Computed values

* TiNb5 in P2/m, monoclinic: DFT (PBEsol) theoretical bandgap 0.00 eV
* cubic CaTiO3: HSE06 hybrid DFT theoretical bandgap 3.32 eV; vs experiment: CaTiO3 (orthorhombic perovskite, Pnma): band gap 3.62 eV (powder, 300 K, UV-vis diffuse reflectance)
* MnCuTe2 in P-3m1, trigonal, +1.5% shear, axes [11-20] and [0001]: DFT (PBE) theoretical bandgap 0.00 eV
* CuCoNi2Al4 in Pmmm, orthorhombic, under uniaxial strain of +2% in the [010] direction, other dimensions fixed: DFT (PBE) theoretical bandgap 0.00 eV
* Cs2InBiF6 in Fm-3m: HSE06 hybrid DFT theoretical bandgap 2.70 eV
* ordered Cd0.5Zn0.5Te in P3m1, trigonal, +0.75% (0001) biaxial strain: HSE06@PBE theoretical bandgap 1.34 eV
* MnTiN2 in P63/mmc: revPBE (remark: not the ground state) theoretical bandgap 0.00 eV
* Ba2AgSb in Fm-3m, cubic, (001) plane strained biaxially by +3%, remaining dimensions unchanged: DFT (PBEsol) (remark: doubtful: the gap is so narrow that the bands may be crossed or inverted) theoretical bandgap 0.12 eV
* ordered Sn0.25Si0.25Ge0.5 in Cm, monoclinic: r2SCAN meta-GGA theoretical bandgap 0.00 eV
* pyrochlore Bi2Sn2O7, +4.5% (001) biaxial strain: HSE06@PBE theoretical bandgap 3.53 eV; vs experiment: unstrained Bi2Sn2O7 (phase not stated): optical gap 2.79 eV (powder, direct-transition Tauc plot, UV-vis diffuse reflectance)
* ordered In0.2Ga0.4Al0.4P in R3m, rhombohedral: RPBE theoretical bandgap 1.36 eV
* ordered Cd0.5Zn0.5S in P3m1, trigonal: r2SCAN meta-GGA theoretical bandgap 1.85 eV
* In2GaN3 in P-3m1, +2.25% biaxial strain in the (10-10) plane: GW (G₀W₀@PBEsol) theoretical bandgap 1.01 eV
* PbTiO3 in P4mm, +2.4% biaxial strain in the (001) plane: HSEsol theoretical bandgap 2.71 eV
* TaO2F in P42/mmc, tetragonal, external pressure of 1.5 GPa: DFT (PBE) theoretical bandgap 2.08 eV; vs experiment: TaO2F (perovskite-type with empty A site, Pm-3m) at ambient pressure: band gap 4.1 eV (powder, diffuse reflectance)
* YSc2N3 in P-3m1, trigonal, (10-10) plane strained biaxially by +2%, remaining dimensions unchanged: DFT (PBEsol) theoretical bandgap 0.00 eV